Calculated properties

crystal	space group	case	theory	remark	result	experiment
K3Cr2P3S12	P21/c, No. 14	-	AM05	it relaxed far from the starting structure	lattice constant a 10.003 Å; lattice constant b 12.865 Å; lattice constant c 19.374 Å; cell angle β 113.33 degrees	-
Na2Ga2GeS6	Fdd2, No. 43	on the r2SCAN structure	G0W0 and the Bethe-Salpeter equation, for the lowest exciton, which may be dark or indirect	-	calculated optical gap 4.04 eV	band gap 3.1 eV (orthorhombic)
alpha-ThSi2-type LaSi2	I41/amd	-	revPBE	-	calculated band gap 0.00 eV	band gap 0 eV (a metal, no gap)
perovskite potassium cobalt trifluoride	Pm-3m, No. 221	-	r²SCAN+D3	in its own antiferromagnetic order	net magnetic moment 0.00 μB per atom	-
ordered GaSn0.5Ge0.5S3	Fdd2, No. 43	-	r²SCAN+rVV10	-	cohesive energy 3.80 eV per atom	-
monoclinic diboron trisulfide	-	-	HSE06 hybrid DFT	-	lattice constant b 10.883 Å; lattice constant c 19.370 Å; cell angle β 91.87 degrees	-
cotunnite-type tin(II) chloride	-	-	PET-OMATPES (a learned potential that was trained on r²SCAN), at its own relaxed structure and not DFT's	-	formation energy -1.12 eV per atom	formation enthalpy -331 kJ/mol (rhombic, 298 K)
rock salt potassium chloride	Fm-3m, No. 225	-	B3LYP	-	calculated band gap 6.60 eV	band gap 8.5 eV (NaCl structure, approximate value)
body-centered orthorhombic beryllium hydride	-	-	AM05	-	elastic constant C33 89.5 GPa; elastic constant C44 32.5 GPa; elastic constant C66 24.7 GPa	-
Sr2CuO2Br2	I4/mmm, No. 139	-	DFT (PBE)	-	spin moment of Cu 0.00 μB	-
Ba2CuTeO6	C2/m, No. 12	-	r²SCAN+D4	with HSE06's ε∞	highest phonon at Γ with LO-TO splitting 728 cm⁻¹	-
Tl2Hg3S4	C2/c, No. 15	-	revPBE+D3	-	calculated band gap 1.43 eV	optical gap 2.05 eV (at an unstated temperature)
otavite (cadmium carbonate)	-	-	r²SCAN+D3	-	volume 11.4 Å³ per atom	volume 11.39 Å³/atom (diffraction)
CsTi3Bi5	P6/mmm	-	revTPSS	-	bulk modulus 26 GPa	-
KAsSe2	Cc, No. 9	-	r2SCAN meta-GGA	-	volume 32.0 Å³ per atom	KAsSe2 (P1): volume 30.79 Å³/atom (diffraction)
potassium telluride	Fm-3m, No. 225	-	r²SCAN+D4	-	lattice constant a 8.152 Å	a = 8.148 Å (C1)
Heusler Ni2VGa	-	-	rVV10	-	net magnetic moment 0.00 μB per atom	-
Ba2GdInTe5	Cmc21, No. 36	-	r²SCAN0	-	formation energy -1.70 eV per atom	-
manganese bismuth telluride	R-3m, No. 166	-	HSEsol, Reuss's bound, as under hydrostatic pressure	-	bulk modulus 29 GPa	-
YAuGe	P63mc, No. 186	-	revTPSS	-	volume 20.4 Å³ per atom	volume 20.52 Å³/atom (diffraction)
α-magnesium bismuthide	-	-	r2SCAN meta-GGA	-	lattice constant a 4.665 Å; lattice constant c 7.407 Å	a = 4.64, c = 7.4 Å
fergusonite lanthanum niobate	C2/c, No. 15	-	RPBE	of the electrons alone, at long wavelengths	refractive index 2.12; birefringence 0.0592	refractive index 2.2 (at 589 nm, greatest principal value)
B2 RuGa	-	-	PET-OMat (a learned potential that was trained on PBE), at its own relaxed structure and not DFT's	-	volume 13.9 Å³ per atom	volume 13.64 Å³/atom (diffraction)
thallium bismuth telluride	R-3m, No. 166	-	r2SCAN meta-GGA	-	volume 35.7 Å³ per atom	-